| crystal | space group | case | experimental value | theory | remark | result |
|---|---|---|---|---|---|---|
| SnPtS4 | - | nanosheet, lattice fixed to that of SnPtSe4 | - | DFT (PBEsol) | - | average nearest-neighbor distance ⟨dNN⟩ 2.442 Å; thickness d from the bottommost to the topmost atom 2.648 Å; S-site bond length averaged over the 3 nearest neighbours 2.515 Å |
| tin dioxide (SnO2) | P4_2/nmc | - | SnO2 (P42/mnm): electron mass 0.3 m_e (density-of-states) | DFT (PBEsol) | - | effective mass of electrons 0.15 mₑ |
| MgCd3Zn2O6 | Cm | (001) in-plane biaxial strain of -0.8% | - | SevenNet-l3i5 (machine-learned potential) | - | average volume per atom 14.4 Å³/atom |
| ZrMoS4 | P-6m2 | +1.5% uniaxial strain parallel to [11-20] | - | DFT (r2SCAN) | doubtful | N(E) within ~0.2 eV of EF 0.137 states/eV per atom |
| Cd3ZnTe2Se2 | Cmm2 | -0.5% biaxial strain in the (010) plane | - | DFT (PBEsol) | - | effective mass of electrons 0.04 mₑ |
| Cd3CuSn2O8 | Pm | - | - | DFT (PBEsol) | - | max. atomic spin moment ms 0.549 Bohr magnetons; N(E) within ~0.4 eV of EF 0.090 states/eV per atom; spin polarisation of the electronic states near the Fermi level -26.31 % |
| 4H-germanium | P6_3/mmc | (0001) in-plane biaxial strain of +0.75% | - | PBE0 | doubtful: the step to a band edge, which was taken from another method's bands, may not hold here | theoretical lowest direct bandgap 0.460 eV |
| ferberite (FeWO4) | P2/c | spins ferromagnetic | - | LAK | - | magnetic moment per atom 0.67 μB/atom |
| Cd4ZnTe5 | Imm2 | (001) in-plane biaxial strain of -2% | - | DFT (PBE) | - | average volume per atom 33.9 Å³/atom |
| CuPbF6 | P-1 | +0.75% [001]/[100] shear strain | - | DFT (PBEsol) | - | average nearest-neighbor distance ⟨dNN⟩ 1.973 Å; minimum first-shell coordination distance d_min of F 1.929 Å; largest F–ligand distance in the first coordination shell 2.125 Å |
| CoZnO2 | P3m1 | (0001) in-plane biaxial strain of -3% | - | DFT (PBEsol) | not the ground state | ⟨vF⟩ 1.111 10⁵ m/s; spin polarisation of the electronic states near the Fermi level -81.42 %; max. atomic spin moment ms 2.309 Bohr magnetons |
| CaHfCo5Ni5 | Cmm2 | -1.2% uniaxial strain parallel to [010] | - | DFT-LDA | - | lattice constant a 4.731 Å; b 8.012 Å; length of lattice vector c 7.696 Å; crystallographic density Dx 9.185 g cm⁻³; average nearest-neighbor distance ⟨dNN⟩ 2.373 Å; minimum first-shell coordination distance d_min of Hf 2.536 Å |
| MnPtBi | P42/mmc | - | - | DFT (r2SCAN) | - | N(E) within ~0.2 eV of EF 0.409 states/eV per atom; spin polarisation of the electronic states near the Fermi level -8.25 %; max. atomic spin moment ms 4.325 Bohr magnetons |
| Al3GaO6 | R3 | - | - | PBE+D2 | - | hole effective mass (harmonic mean over directions) 1.797 mₑ |
| CsLiTa2O6 | Pmm2 | - | - | SevenNet-0 (machine-learned potential) | without LO-TO splitting | highest-frequency Γ mode without LO–TO splitting 895 cm^-1 |
| CrZrCN | P4/mmm | - | - | DFT (PBEsol) | - | B0 243 GPa |
| KBiO2 | R-3m | - | - | DFT (PBE) | - | theoretical lowest direct bandgap 1.731 eV |
| GaAlTe3 | C2/m | - | - | DFT (PBE) | - | mean distance between the Te site and its first-shell neighbors 2.769 Å |
| silica (SiO2) | I-4 | - | SiO2 (P3221): volume 12.55 Å³/atom (diffraction) | rigid-ion Morse (force field) | doubtful | average volume per atom 16.0 Å³/atom |
| LaScB2S6 | R-3 | - | - | PET-OMat-S+D3(BJ) (machine-learned potential) | - | average volume per atom 21.5 Å³/atom |
| CdZnSeTe | P3m1 | +1.6% uniaxial strain parallel to [11-20] | - | Stillinger-Weber (force field) | - | frequency of the lowest Γ-point optical mode (negative values denote imaginary frequencies) 68.52 cm^-1 |
| InGaP2 | P3m1 | - | Ga0.5In0.5P (alloy, F-43m): band gap 1.98 eV | HSE06@PBE | - | theoretical lowest direct bandgap 1.287 eV |
| NaInTe2 | I4/mcm | 1 GPa | - | PBE+D3(BJ) | - | hole effective mass (harmonic mean over directions) 0.446 mₑ |
| LiHgC12 | P6/mmm | - | - | DFT (PBE) | without LO-TO splitting | highest-frequency Γ mode without LO–TO splitting 1387 cm^-1 |